Calculated properties

Q: What does r²SCAN+D3(BJ) give for 1T-vanadium(IV) telluride (applied [11̄00]–[112̄0] shear of +2.25%)?
A: The magnetic moment is 0.43 μB/atom.

Task: estimate the PBEsol result for BaIn2Sb (space group P4mm).
Answer: resistivity at 300 K 50.2 μΩ cm

Q: What does HSE06 give for Ca1 O10 Sr1 Te2 Zn2 (space group C2)?
A: The volume is 13.4 Å³/atom.

Q: What does PBEsol give for CsMgAuTe2 (space group Cmme)?
A: The lowest optical phonon at the zone centre (negative if imaginary) is -26.77 cm⁻¹, the mean electronic relative permittivity is 6.020 and the long-wavelength refractive index (mean over directions) is 2.454.

Q: What does LDA give for alpha-iron disilicide (-1.6% isotropic strain within the (001) plane) (remark: without LO-TO splitting)?
A: The highest zone-center phonon is 560 cm-1.

Q: What does HSE06 give for Ba2 Be1 N2 (space group I4/mmm)?
A: The calculated smallest direct gap is 1.736 eV.

Task: estimate the PBEsol result for Cs3 F1 O4 Te1 (space group P4̄3m).
Answer: bulk modulus 23 GPa

Q: What does HSE12s give for Ag2 C3 Cu1 N3 S3 (space group Cm) (+3.6% isotropic strain within the (001) plane)?
A: The calculated smallest direct gap is 3.596 eV, the energy relative to the unstrained cell is 5.739 meV/atom and the mean in-plane stress, positive in tension is 1.264 GPa.

Task: estimate the PBEsol result for Co4 Ge2 Ni3 (space group P3̄m1).
Answer: magnetic moment 0.50 μB/atom

Q: What does TM give for N2 Ta1 Zn1 (space group I4₁/amd)?
A: The volume is 10.3 Å³/atom.

Task: estimate the r²SCAN+SOC result for B6 Mg1 Ti2 (space group P6/mmm) (using the MgSc₂B₆ cell parameters).
Answer: density of states within about 0.2 eV of the Fermi level 0.245 states/eV per atom

Q: What does PET-OMAD-S (machine-learned potential) give for Cd3 S3 Te2 Zn2 (space group C2)?
A: The volume is 25.5 Å³/atom.

Q: What does r²SCAN give for Co1 Hf2 V3 (space group R3̄m) (+2% strain along [112̄0], no Poisson relaxation)?
A: The calculated band gap is 0.00 eV.

Task: estimate the HSE06 result for C3 Lu2 N6 (space group R32) (+2.25% isotropic strain within the (101̄0) plane).
Answer: calculated smallest direct gap 4.882 eV

Q: What does r²SCAN give for C3 Hf1 Zr2 (space group P3m1) (+0.8% isotropic strain within the (0001) plane)?
A: The calculated smallest direct gap is 0.648 eV.

Q: What does PBEsol+SOC give for Lu1 O4 W1 (space group Cmmm)?
A: The density of states within about 0.2 eV of the Fermi level is 0.469 states/eV per atom.

Q: What does HSE06 give for Ba1 S5 Sr4 (space group I4/mmm) (using the Sr₄PbS₅ cell parameters)?
A: The calculated smallest direct gap is 3.238 eV.

Q: What does r²SCAN+SOC give for Cu3 Ir1 Mg6 Rh2 (space group C2/m)?
A: The volume is 14.8 Å³/atom.

Q: What does HSE06 give for SnGe2Se6 (space group C2/c)?
A: The calculated band gap is 2.12 eV.

Task: estimate the HSE06 result for Be1 S2 Se1 Zn2 (space group P3m1).
Answer: calculated band gap 3.16 eV

Task: estimate the revTPSS result for L12 TiAl3 (space group Pm-3m) (+1% uniaxial strain along [110], other dimensions held).
Answer: density of states within about 0.2 eV of the Fermi level 0.586 states/eV per atom, mean Fermi velocity 5.190 10⁵ m/s, energy relative to the unstrained cell 0.724 meV/atom and uniaxial stress, positive in tension 2.159 GPa

Q: What does HSE06 give for Cl3 I1 Rb1 S1 Ta1 (space group P1)?
A: The calculated band gap is 2.93 eV.

Task: estimate the PET-OMAD-S (machine-learned potential) result for cadmium silicon diphosphide chalcopyrite (pressurized to 0.5 GPa).
Answer: mean lattice thermal conductivity at 300 K 10.60 W/(m K), lattice thermal conductivity across the c axis at 300 K 10.88 W/(m K), lattice thermal conductivity along the c axis at 300 K 10.05 W/(m K) and mean lattice thermal conductivity at 300 K with a single isotope of each element 10.91 W/(m K)
In the lab, CdSiP2 (I-42d) at ambient pressure shows a thermal conductivity of 13.6 W/(m K) (295 K). In the lab, CdSiP2 (chalcopyrite, I-42d) at ambient pressure shows a thermal conductivity of 13.6 W/(m K) (single crystal).

Q: What does PBEsol give for Hf3 N4 Zr1 (space group Pmmm)?
A: The lowest optical phonon at the zone centre (negative if imaginary) is 109.9 cm⁻¹, the electron-phonon coupling constant λ is 0.687 and the electrons' mean free path at 300 K is 6.028 nm.

Task: estimate the PBEsol result for Al2 Ga1 In1 O6 (space group Cm).
Answer: formation energy -2.37 eV/atom

Task: estimate the HSE06 result for La2RuSe (space group P4/mmm).
Answer: lowest optical phonon at the zone centre (negative if imaginary) -136.3 cm⁻¹

Q: What does PBEsol give for C15 NbCr₂ (space group Fd3̄m) (-1.6% axial strain in the [001] direction)?
A: The volume is 13.5 Å³/atom.
As measured, unstrained NbCr2 (Fd-3m) has a volume of 14.13 Å³/atom (diffraction).

Q: What does PBEsol give for Ag1 La2 Sc1 (space group P4mm)?
A: The formation energy is -0.10 eV/atom.

Q: What does HSE06 give for Ba1 Bi2 O6 (space group P3̄1m) (using the SrBi₂O₆ cell parameters)?
A: The calculated band gap is 2.96 eV.
In experiments on unstrained Ba1 Bi2 O6 (P-31m), the band gap is 2.6 eV (powder, 295 K, diffuse reflectance).

Task: estimate the SG4 result for Au1 Ba2 Mg1 (space group P3m1).
Answer: resistivity times mean free path, ρλ (along c) 19.98 10⁻¹⁶ Ω m²

Task: estimate the HSE06 result for Hf4C (space group Pm-3m) (remark: doubtful).
Answer: density of states within about 0.2 eV of the Fermi level 1.143 states/eV per atom

Q: What does PBEsol give for Hf2 N3 Y1 (space group P3̄m1)?
A: The volume is 12.2 Å³/atom.